Simulation summary

Crystal, Space group, Case, Theory, Remark, Result, measured
Al6NAs5, R3, -, DFT (PBEsol), -, m_e* 0.12 m0, -
KNaRbSb, No. 186, -, DFT (r2SCAN), -, bulk elastic modulus 15 GPa, -
Mn3P, No. 82, [001] axis strained uniaxially by +1.6%, DFT (PBEsol), -, lattice constant a 8.740 Å; cell length c 4.436 Å; ρ 7.675 g/cc; mean nearest-neighbour distance 2.243 Å; distance from manganese to the closest atom in its first coordination shell 2.216 Å; longest Mn bond length in the first coordination shell 2.807 Å, "unstrained Mn3P (Fe3P type, I-4): a = 9.178 Å (X-ray diffraction); unstrained Mn3P (I-4): density 6.7 g/cm³"
Fe3Ni7, No. 12, under biaxial strain of +3% in the (001) plane, DFT (r2SCAN), -, atomic volume 11 A^3/atom, -
B20 AlPt, No. 198, [001] axis strained uniaxially by -1.6%, hybrid DFT (HSE06), -, calculated band gap E_g 0.0 eV, "unstrained AlPt (cubic chiral B20 (FeSi type), P213): band gap 0 eV (metallic, no gap)"
Fe2OY, No. 74, [010] axis strained uniaxially by -1%, PBEsol+DMFT, doubtful: the result may have an error that comes from the set-up or the analysis, largest paramagnetic-state d-shell local moment at long times 0.916 μ_B; instantaneous d-shell moment (maximum over sites) 1.945 μ_B; quasiparticle mass enhancement factor m*/m_b 2.493, -
CoCuO6Y2, No. 148, -, hybrid DFT (HSE06), doubtful, highest spin moment of any atom 0.969 μ_B, -
cubic KO3Os, -, -, hybrid DFT (HSE06), -, DOS within ~0.2 eV of E_F 0.479 states/eV per atom; arithmetic mean of the Voigt and Reuss shear moduli 106.8 GPa; Hill-averaged Young's modulus 277.0 GPa; C11 375.7 GPa; C12 153.5 GPa; C44 104.0 GPa, -
NbRu5Al4, P4/mmm, -, DFT (PBEsol), -, atomic volume 14 A^3/atom, -
Al3As2InP2, No. 6, -, SevenNet-0 (machine-learned potential), -, atomic volume 23 A^3/atom, -
Mo4RuTi5, No. 123, -, hybrid DFT (HSE06), -, DOS within ~0.2 eV of E_F 1.110 states/eV per atom, -
RuTi3Zn2, No. 123, [001] axis strained uniaxially by +2%, OFR2, -, DOS within ~0.2 eV of E_F 0.466 states/eV per atom, -
RhZn7, No. 225, cell parameters taken from RhPd7, hybrid DFT (HSE06), doubtful, DOS within ~0.2 eV of E_F 0.294 states/eV per atom, -
Gd2MoO6, No. 121, at a pressure of 16 GPa, PET-OMat-S (machine-learned potential), -, atomic volume 13 A^3/atom, -
Ag3CuLaSi2, No. 38, under biaxial strain of +3% in the (001) plane, DFT (r2SCAN), -, DOS within ~0.2 eV of E_F 0.343 states/eV per atom; mean in-plane stress σ_∥ (positive = tensile) 3.173 GPa, -
AuIrMnV, No. 47, -, DFT (PBEsol), doubtful, ρ 14.74 g/cc; mean nearest-neighbour distance 2.674 Å; lattice constant a 3.766 Å; b 3.797 Å; cell length c 3.900 Å; average nearest-neighbor distance at the 12-coordinate Au site 2.702 Å, -
TaGeNi12Ga2, I4/mmm, "-4.5% biaxial strain in the (001) plane, other dimensions held", DFT (r2SCAN), -, mean nearest-neighbour distance 2.404 Å; distance from gallium to the closest atom in its first coordination shell 2.417 Å; longest Ga bond length in the first coordination shell 2.470 Å, -
MoMn3Pd12, P4/mmm, -, DFT (r2SCAN), -, net spin moment 0.9 μB per atom, -
C2N4Si, No. 224, "+3% (001) biaxial strain, out-of-plane dimension fixed", vdW-DF2, -, calculated band gap E_g 3.7 eV, -
VCrFe4Pt18, I4/mmm, "-2.4% biaxial strain in the (001) plane, other dimensions held", DFT (PBEsol), not the ground state, net spin moment 0.9 μB per atom, -
C48H20Cl4, No. 2, at a pressure of 4 GPa, r2SCAN+D3(BJ), -, lattice constant a 3.551 Å; b 13.52 Å; ρ 1.962 g/cc; mean nearest-neighbour distance 1.237 Å; distance from hydrogen to the closest atom in its first coordination shell 1.068 Å; longest H bond length in the first coordination shell 1.081 Å, "C48H20Cl4 (P-1): a = 4.074, b = 14.151, c = 14.771 Å (single crystal, 200 K, single-crystal X-ray diffraction, on the paper's own axes)"
Sr2SnF8, C2/m, -, DFT (r2SCAN), -, E_f -3.6 eV/atom, -
Hf3SeTe2, No. 155, -, PET-OMat-S (machine-learned potential), -, E_f -0.8 eV/atom, -
CdMgSn4Y6, No. 123, -, AM05, -, DOS within ~0.4 eV of E_F 0.800 states/eV per atom, -